Simulation summary

LiUO3(11-20) surface [R3c], 10.8 Å film by HSE06 → largest spin moment on one atom 0.870 μB
Fe2CoNi(11-20) surface [R3m], 7.4 Å film by r2SCAN+rVV10 → largest spin moment on one atom 3.206 μB
KCeS2 [R-3m] by PBEsol+U → largest spin moment on one atom 0.989 μB; vs experimental value: ordered moment = 0.32 μB (delafossite, rhombohedral, for Ce, 0.072 K, neutron powder diffraction)
Rb2NiBr5(100) surface [I4mm], 7.4 Å film by PBEsol → largest spin moment on one atom 0.642 μB